1. YTaAl (P4/nmm), neutral tantalum-on-aluminum antisite defect (Ta_Al), 24-atom simulation cell, with respect to the elemental phases: rev-vdW-DF2 formation enthalpy 1.92 eV
2. HfTeHI (R3m): SCAN harmonic average of the effective mass of holes over crystal directions 0.604 m0
3. La₂TiIr₄Ge₃ (C222), manganese at the iridium position (Mn_Ir) (site 1 of 3), on 1 of 12 sublattice sites: GGA-PBEsol DOS near E_F (about ±0.4 eV) 0.699 states/eV per atom, spin polarization near the Fermi level -4.68 %, net spin magnetisation per cell 2.181 μB, maximum local spin moment 2.464 μB
4. Rb4Mg2IClBr6 (C2/m): GGA-PBEsol volume 34.3 Å^3/atom
5. InGa4As5 (Cm), neutral As vacancy (site 2 of 5), 30-atom cell, from the pure elements: PBEsol+D3 (remark: doubtful: it includes the strain energy of another functional's geometry) formation enthalpy 3.15 eV
6. Ag₁₂In₃Au (Im3̄m): r²SCAN volume 18.1 Å^3/atom
7. LuPO4 (I41/a), (001) surface, 11.0 Å film: HISS calculated energy gap 7.65 eV [measured: bulk LuPO4 (I41/amd): optical gap 8.6 eV (host exciton creation energy)]
8. Sn₇Ge₉ (Cm), neutral tin vacancy (V_Sn) (site 4 of 7), supercell of 48 atoms: HSE calculated E_LUMO − E_HOMO 0.000 eV
9. Zr2PdAu3 (P4mm), neutral Zr-on-Au antisite (next to 5 Au and 5 Zr), 24-atom cell: HSE12s DOS near E_F (about ±0.4 eV) 0.521 states/eV per atom
10. ZrRhAl5 (P4/mmm), Zn substituting for Al (12-fold site), 10% Zn: r²SCAN+SOC DOS near E_F (about ±0.4 eV) 0.247 states/eV per atom
11. PtZn₃(1 0 0) surface (Pmmn), 6.5 Å thick: HSE calculated energy gap 0.00 eV
12. CaIrO3-type MgGeO₃, molybdenum at the germanium position (Mo_Ge), on 1 of 6 sublattice sites: r²SCAN+rVV10 (remark: doubtful: differences from other cells or methods may come from unequal k-meshes, smearings or other settings) maximum local spin moment 1.201 μB
13. Sc₂Fe₃Ir (R3̄m), neutral scandium-on-iron antisite defect (Sc_Fe), 24-atom simulation cell, with respect to the elemental phases: HSE (remark: doubtful: it includes the strain energy of another functional's geometry) formation enthalpy 1.38 eV
14. CmAs (Fm-3m), (001) surface, 14.5 Å film: optB86b-vdW+SOC vacuum work function 4.02 eV
15. ZnGePAs (I2₁2₁2₁), tin at the germanium position (Sn_Ge), on 1 of 8 sublattice sites: r²SCAN unit-cell edge length a 5.565 Å, b-axis length 5.603 Å, c lattice constant 11.04 Å, mean dopant–neighbour distance over the 4 closest atoms 2.538 Å, change in cell volume per atom 1.595 %
16. CaYPd₄Al₂(112̄0) surface (P6̄m2), 10.8 Å thick: DFT-LDA (remark: doubtful: it includes the strain energy of another functional's geometry) γ_surf 1.46 J m⁻²
17. V₇Ru(1 0 0) surface (I4/mmm), 8.4 Å thick: GGA-PBEsol vacuum work function 4.78 eV
18. Mg₂GeO₄ (Pbam): LAK (remark: doubtful: it includes the strain energy of another functional's geometry) formation energy per atom -2.56 eV atom⁻¹
19. Fe₃Co₂Ni₂ (R3m): GGA-PBEsol lowest optical-branch frequency at the BZ center (negative for an imaginary mode) 14.11 cm^-1
20. Mg₁₄CuAl (P6̄m2), neutral magnesium vacancy (V_Mg) (next to 12 Mg), 48-atom simulation cell, with respect to the elemental phases: DFT-LDA (remark: doubtful: it includes the strain energy of another functional's geometry) formation enthalpy 0.75 eV
21. Bi₆Sb₄SeS (C2/m): PET-OMat-S (machine-learned potential) (remark: doubtful: the cell and its end members may not have kept one structure) mixing energy relative to Bi₃Sb₂Se and Bi₃Sb₂S in the Immm structure -1.475 meV/atom
22. TiB (Pnma), Ga substituting for B, 25% Ga: DFT-LDA DOS near E_F (about ±0.4 eV) 0.605 states/eV per atom
23. AlB₃N₄ (P4̄3m), silicon at the boron position (Si_B), on 1 of 12 sublattice sites: rVV10 (remark: doubtful: it includes the strain energy of another functional's geometry) substitution energy E_sub 2.82 eV
24. Ga₂Te₃ (Cm), neutral tellurium vacancy (V_Te) (2-fold site), 35-atom simulation cell, Te-rich chemical potentials: MACE-MPA-0 (machine-learned potential) formation enthalpy 1.22 eV